Computed values

At the GGA-PBEsol level, Al3BP3Sb in P3m1 shows a DOS near EF (about ±0.2 eV) of 0.162 states/eV per atom.
According to HSEsol, a sheet of TiF3 (-1% biaxial strain in its plane) has a magnetization M of 0.2 μ_B/atom.
According to GGA-PBE, S in No. 12 (remark: doubtful) has an average nearest-neighbor distance of 2.273 Å, a cell parameter a of 7.112 Å, a length of lattice vector c of 4.823 Å, a cell angle beta (conventional cell) of 102.2 deg and a ⟨dNN⟩ (S site, 6-fold coordination) of 2.798 Å.
At the MACE-MPA-0 (machine-learned potential) level, NbW in No. 67 (remark: without LO-TO splitting) shows a highest Γ-point phonon frequency of 213 1/cm.
According to GGA-PBEsol, Cu has an elastic stiffness coefficient c44 of 91.65 GPa, a Poisson's ratio (Hill) of 0.342, a longitudinal sound velocity vl (polycrystalline) of 5.116 km/s, an isotropic aggregate VS of 2.510 km/s and a Debye temperature from elastic constants of 373.3 K. In the lab, it shows a C44 of 75.4 GPa (fcc), a Poisson's ratio of 0.34 (polycrystal, 295 K), a longitudinal speed of sound of 4.76 km/s (polycrystal, 295 K), a transverse speed of sound of 2300 m/s, or 2.3 km/s (fcc) and a Debye temperature of 344 K (calorimetric, limit T to 0 K).
According to MACE-MPA-0+D3(BJ) (machine-learned potential), HfZrTi2O8 in Pm (+2% biaxial strain in the (001) plane) has a strain energy per atom of 7.902 meV atom⁻¹ and an average in-plane stress (tensile positive) of 5.420 GPa.
According to GGA-PBEsol, ordered GaAs0.8Sb0.2 in No. 8 (+3% axial strain in the [010] direction) has a longest Sb bond length in the first coordination shell of 2.626 Å and an average lateral strain of -0.697 %.
At the GGA-PBEsol level, InGaAsSb in No. 25 (+3% equibiaxial strain in (001), other strain components zero) (remark: without LO-TO splitting) shows a highest Γ-point phonon frequency of 206 1/cm.
According to GGA-PBE, ordered Mg0.25Zn0.75O in No. 156 (+1.2% (0001) biaxial strain) has a relative change in the (0001) interplanar spacing of -1.174 %.
At the PBE+U level, EuPtCd in Pnma shows a largest local magnetic moment (spin contribution) of 6.730 μB.
At the GGA-PBEsol level, AuCu6 in R-3m (-1.5% uniaxial strain along [0001], other dimensions held) shows a computed band gap Eg of 0.0 eV.
At the Tersoff (force field) level, β-quartz SiO2 (+1.5% axial strain in the [1-100] direction) shows a strain energy per atom of 0.868 meV atom⁻¹ and a σ (uniaxial, tension positive) of 1.321 GPa.
At the PW91 level, GeSc2Se2Te2 in Imm2 (at 4 GPa) shows a computed band gap Eg of 0.0 eV.
According to r²SCAN, ZrTi6N7 in C2/m has a min. Ti–1NN distance of 2.056 Å and a longest Ti bond length in the first coordination shell of 2.209 Å.
According to GGA-PBEsol, zinc-blende ScN in F-43m has a polycrystalline shear modulus in the Voigt-Reuss-Hill approximation of 44.08 GPa, a Young's modulus (Voigt–Reuss–Hill average) of 120.4 GPa, an elastic stiffness coefficient c11 of 178.6 GPa, an elastic stiffness coefficient c12 of 134.8 GPa and an elastic stiffness coefficient c44 of 70.19 GPa.
At the PBE+U level, EuCo2Cd3 in No. 63 shows a largest local magnetic moment (spin contribution) of 6.790 μB.
At the GGA-PBE level, CaSrNb2O6 in No. 25 shows a D_calc of 5.106 g/cc, an average nearest-neighbor distance of 2.149 Å, a cell parameter a of 4.060 Å, a b-axis length of 8.109 Å, a length of lattice vector c of 4.045 Å and a ⟨dNN⟩ (Nb site, 5-fold coordination) of 2.026 Å.
At the DFT-LDA level, ZrTiSn2Te8 in No. 10 (+0.8% (100) biaxial strain) shows a V/N of 30 A^3/atom.
According to PET-OMat-S (machine-learned potential), Zr4InAlC2 in P-6m2 has a bulk modulus B0 of 113 GPa.
According to HSE, CaSO4 in F-43m has a computed band gap Eg of 6.5 eV.
At the PBE+U level, YAgCoF6 in No. 150 shows a largest local magnetic moment (spin contribution) of 2.810 μB.
According to GGA-PBE, NaLiTaNbO6 in No. 146 (+1% [1-100] uniaxial strain, lateral dimensions fixed) has a strain energy per atom of 0.488 meV atom⁻¹ and a σ (uniaxial, tension positive) of 1.765 GPa.
At the GGA-PBE level, ZnHgSeTe in P3m1 shows an enthalpy of formation of -0.3 eV/atom.
At the PET-OMat-S (machine-learned potential) level, Zn3SSeTe in No. 44 shows a bulk modulus B0 of 54 GPa.